With AM05, we obtain for tetragonal MgHfO3 in No. 140 a calculated minimum direct band gap of 2.140 eV.
With HSE06+D3(BJ)-ATM, we obtain for monoclinic Mg2CdZnO4 in No. 12 (+1% biaxial strain in the (100) plane) a calculated minimum direct band gap of 2.969 eV.
Calculations on hexagonal MoSeTe in No. 187 with DFT (PBE) (remark: doubtful: it includes the strain energy of another functional's geometry) yield a heat of formation of -0.4 eV per atom.
In the lab, ErAs (Fm-3m) shows a volume of 23.54 Å³/atom (diffraction). With MACE-MPA-0 (machine-learned potential), we obtain for ErAs in Fm-3m a cell volume per atom of 24 Å³/atom.
With DFT (r2SCAN), we obtain for B2NP in P-3m1 a cell volume per atom of 8 Å³/atom.
With DFT (r2SCAN), we obtain for CeNi2As2 in I4/mmm (remark: doubtful) a N(E) within ~0.2 eV of E_F of 1.089 states/eV per atom, a spin polarization P close to the Fermi level of 62.83 % and a largest on-site spin moment of 0.706 μB.
Experiment gives ScCu (Pm-3m) a = 3.256 Å (CsCl type, 298 K). With DFT (PBEsol), we obtain for B2 ScCu a ρ_calc of 5.435 g/cm³, an average nearest-neighbor distance of 2.782 angstrom, a unit cell dimension a of 3.212 angstrom and a mean bond length between the Sc site and its 8 nearest neighbours of 2.782 angstrom.
With DFT (r2SCAN), we obtain for tetragonal Cs3NbO8 in No. 121 (remark: doubtful) a directionally averaged hole effective mass (harmonic mean) of 5.311 m₀.
Calculations on orthorhombic MgCo2O3 in No. 36 with CHGNet 0.3.0 (machine-learned potential) yield a lowest optical phonon frequency at Γ (imaginary shown as negative) of 67.07 1/cm.
With rSCAN, we obtain for triclinic Tl2PbSe3 in No. 2 (on the lattice of Tl2SnSe3) a N(E) within ~0.4 eV of E_F of 0.338 states/eV per atom.
With MACE-MPA-0 (machine-learned potential), we obtain for orthorhombic MnFe2Ni5 in No. 21 a cell volume per atom of 11 Å³/atom.
With DFT (PBEsol), we obtain for CsCl-type AgLi in No. 221 a N(E) within ~0.2 eV of E_F of 0.291 states/eV per atom and an avg. Fermi velocity v_F of 8.910 10⁵ m/s.
With DFT (PBE), we obtain for HfGeSi2N4O2 in P1 (on the lattice of TiGeSi2N4O2) a calculated minimum direct band gap of 3.737 eV.
With PET-MAD-S 1.6 (machine-learned potential), we obtain for tetragonal Li2MgZrO4 in No. 119 a cell volume per atom of 10 Å³/atom.
With PET-MAD-S 1.6 (machine-learned potential), we obtain for B2 TaW a Θ_D (elastic) of 234.2 K.
Calculations on D022-TiGa3 (-2% uniaxial strain along [110]) with DFT (PBE) yield a mean transverse normal strain of 0.281 %.